{"compound": "HfTi2Ru3Fe3Ge3", "space_group": "Imm2", "method": "r²SCAN", "computed band gap [eV]": 0.36}
{"compound": "h-BN", "space_group": "P63/mmc", "system": "+1.5% uniaxial strain along [1-100], other dimensions held", "method": "rVV10", "computed band gap [eV]": 4.04, "experimental value": "unstrained BN (hexagonal, P63/mmc): band gap 6.0 eV"}
{"compound": "B2Al2P3As", "space_group": "P3m1", "method": "MN12-L", "computed band gap [eV]": 0.86}
{"compound": "MoPt", "space_group": "P2_1/m", "method": "MS-PBEl", "computed band gap [eV]": 0.00}
{"compound": "CaTi2O4-type MgAl2O4", "system": "-0.5% [001] uniaxial strain", "method": "HSE06", "computed band gap [eV]": 7.17}
{"compound": "InAu2AsS4", "space_group": "P1", "method": "TASK", "computed band gap [eV]": 1.82}
{"compound": "Mg3ZnSeTe3", "space_group": "Cm", "method": "HSE06", "computed band gap [eV]": 2.51}
{"compound": "KSnBrI2", "space_group": "P2_1/m", "method": "DD-RSH-CAM", "computed band gap [eV]": 3.51}
{"compound": "La3Au3SbP2H3", "space_group": "R3", "system": "using the La3Au3SbAs2H3 cell parameters", "method": "HSE06", "computed band gap [eV]": 0.75}
{"compound": "Cu5Si", "space_group": "P-62m", "method": "HISS", "computed band gap [eV]": 0.00}
{"compound": "Rb2Ag2TiSe4", "space_group": "C222", "method": "HSE06", "computed band gap [eV]": 2.18}
{"compound": "Si3GeSn2", "space_group": "P3m1", "system": "-1.5% (0001) biaxial strain", "method": "HSE06", "computed band gap [eV]": 0.62}
{"compound": "NaLiBeS2", "space_group": "Ima2", "method": "PBEsol", "computed band gap [eV]": 3.98}
{"compound": "AlSbO4", "space_group": "P3_121", "system": "using the AlAsO4 cell parameters", "method": "DD-r²SCANH", "computed band gap [eV]": 6.51}
{"compound": "RbSnAs", "space_group": "R3m", "method": "PBEsol0", "computed band gap [eV]": 1.36}
{"compound": "Rb2AgTlI4", "space_group": "P2/m", "method": "AK13", "computed band gap [eV]": 4.33}
{"compound": "I-Cu2WS4", "space_group": "I-42m", "method": "HSE06", "computed band gap [eV]": 2.34, "experimental value": "band gap 2.1 eV (powder, diffuse reflectance)"}
{"compound": "YInGaAlN4", "space_group": "Pm", "method": "HSE06", "computed band gap [eV]": 2.28}
{"compound": "Sc3GaO", "space_group": "Pmmm", "method": "MS2", "computed band gap [eV]": 0.00}
{"compound": "In4N2PAs", "space_group": "P-42m", "method": "HSE06", "computed band gap [eV]": 0.00}
{"compound": "Ba3Ca4O7", "space_group": "Immm", "system": "using the Ba3Sr4O7 cell parameters", "method": "HSE06", "computed band gap [eV]": 3.83}
{"compound": "Pt2NiCuAl2", "space_group": "R3m", "system": "+6.75% shear strain between [1-100] and [11-20]", "method": "HSE06", "computed band gap [eV]": 0.00}
{"compound": "TaRu5", "space_group": "Amm2", "method": "HSE12s", "computed band gap [eV]": 0.00}
{"compound": "Ti3Se2S4", "space_group": "C2/m", "method": "rVV10", "computed band gap [eV]": 0.00}
{"compound": "Ga3AlPAs3", "space_group": "Pmm2", "method": "HSE06", "computed band gap [eV]": 1.88}
{"compound": "SnCd3Se2Te2", "space_group": "R3m", "system": "using the SnGe3Se2Te2 cell parameters", "method": "HISS", "computed band gap [eV]": 0.00}
{"compound": "La3N2S", "space_group": "P-3m1", "method": "HSE12s", "computed band gap [eV]": 0.00}
{"compound": "Ga2S5", "space_group": "C2/m", "method": "MGGAC", "computed band gap [eV]": 1.96}
{"compound": "Ca2ScWO6", "space_group": "C2/m", "method": "r²SCAN", "computed band gap [eV]": 0.00}
{"compound": "Sc3CoAl3Sn2", "space_group": "P-62m", "system": "using the Sc3CoAl3Ge2 cell parameters", "method": "HSE12s", "computed band gap [eV]": 0.00}
{"compound": "InP", "method": "DD-RSH-CAM", "computed band gap [eV]": 1.35, "experimental value": "band gap 1.35 eV (300 K)"}
{"compound": "VNb6In", "space_group": "Pm-3", "method": "WC", "computed band gap [eV]": 0.00}